formula & space group & case & experiment & functional & remark & computed E_g [eV] \\
\hline
InPS4 & I222 & - & InPS4 (I-4): band gap 3.44 eV & GW (G0W0@r2SCAN) & - & 3.8 \\
WSe3 & Imma & - & - & r2SCAN & - & 0.0 \\
Sr2TiAlO6 & Fm-3m & on the lattice of Sr2ZrAlO6 & - & r2SCAN & - & 0.0 \\
K2LiScBr6 & I4/m & - & - & HSE06 & - & 4.6 \\
W2SiGe & Pmmm & on the lattice of Ti2SiGe & - & BEEF-vdW & - & 0.0 \\
NbNiSn & F-43m & at 1.5 GPa & - & HSE12s & - & 0.0 \\
CuAuAgIn & I-4m2 & - & - & PBEsol & - & 0.0 \\
BaCdOS & P63mc & - & - & DD-RSH-CAM & - & 3.7 \\
GaBNP & P3m1 & at 4 GPa & - & PBEsol & - & 0.5 \\
Mo2RhCo & Pmmm & - & - & SCAN+rVV10 & - & 0.0 \\
AlN & Fm-3m & -1.6% uniaxial strain along [111] & unstrained AlN (phase not stated): band gap 6.2 eV (298 K, second group's measurement, ±0.1 eV, optical absorption) & LDA & - & 4.5 \\
ZrNbAs & I4/mmm & -1.6% biaxial strain in the (001) plane & - & HSE06 & - & 0.0 \\
LaHS2 & P21/m & -2% uniaxial strain along [100] & - & r2SCAN & - & 2.8 \\
BaPd4O8 & R-3m & - & - & HSE06 & doubtful: a missing or small moment may come from starting with too little spin, or none & 0.0 \\
MgCdTe2 & P-4m2 & +1.5% biaxial strain in the (001) plane & - & LDA & - & 1.4 \\
Cd2ZnSeSTe & Imm2 & - & - & r2SCAN & - & 1.0 \\
Mn6Zn2CN & Fm-3m & - & - & HSE06 & - & 0.0 \\
In4Au4BiSb3 & P-43m & - & - & LDA & - & 0.0 \\
Mn2CoNi9 & P-3m1 & - & - & r2SCAN & - & 0.0 \\
Na4ZnAs2 & R-3m & -2.4% biaxial strain in the (0001) plane, other dimensions held & - & LDA & - & 0.4 \\
Zr3S5Se & R3 & - & - & HSE06 & - & 1.6 \\
Ti3Ag & P63/mmc & - & - & HSE06 & - & 0.0 \\
Ag2SiTe3 & Cmc21 & - & - & HSE06 & - & 1.3 \\
PbHg2ZnTe4 & R3m & - & - & CAM-B3LYP+SOC & - & 2.7 \\